Simulation summary

- Al6PAs5 (C222), +0.75% (001) biaxial strain: DD-r2SCANH theoretical minimum direct energy gap 2.196 eV
- monoclinic NiP2 (C2/c): vdW-DF3-opt2 theoretical minimum direct energy gap 0.442 eV; vs experimental value: band gap = 0.5 eV (monoclinic, polycrystal, thermal gap extrapolated to 0 K, resistivity vs temperature)
- LuCdPO (R-3m): HSE06 theoretical minimum direct energy gap 1.286 eV
- Bi2Se3 (P-42_1c): HSE06 theoretical minimum direct energy gap 1.454 eV; vs experimental value: Bi2Se3 (rhombohedral, R-3m): band gap = 0.3 eV (single crystal)
- Sn3S5Se (P31m), -0.75% biaxial strain in the (0001) plane: rVV10 theoretical minimum direct energy gap 1.195 eV
- CsAgC2 (P4_2/mmc): DD-r2SCANH theoretical minimum direct energy gap 4.777 eV
- NaTaN2 (R-3m): PBE0@PBE theoretical minimum direct energy gap 3.735 eV
- GaAl5P6 (P-4m2), at 2 GPa: PBEsol theoretical minimum direct energy gap 1.391 eV
- TiNH (F-43m): HSE06 theoretical minimum direct energy gap 1.418 eV
- wurtzite SiC: r2SCAN0 theoretical minimum direct energy gap 6.125 eV; vs experimental value: SiC (3C, F-43m): smallest direct gap = 6.0 eV (298 K)
- ScSbO4 (Cmmm), on the lattice of ScBiO4: PBEsol theoretical minimum direct energy gap 0.910 eV
- MgGeZn3O5 (Imm2): HSE06 theoretical minimum direct energy gap 1.855 eV
- CaBiO2Cl (Cmcm), in the unit cell of PbBiO2Cl: HSEsol theoretical minimum direct energy gap 4.611 eV
- ordered Ga0.5Al0.5BN2 (Amm2), -0.8% (001) biaxial strain: HSE06 theoretical minimum direct energy gap 4.551 eV
- chalcopyrite CuAlS2, -1.5% (110) biaxial strain: HISS theoretical minimum direct energy gap 3.569 eV, E_strain 4.196 meV/atom, direction-averaged in-plane stress σip (positive for tension) -2.440 GPa; vs experimental value: unstrained CuAlS2 (I-42d): band gap = 3.5 eV (optical absorption and thermoreflectance)
- ordered Sc0.25In0.5Al0.25N (P2/m): HSE06 theoretical minimum direct energy gap 2.658 eV, hole conductivity effective mass (directional harmonic mean) 0.447 m0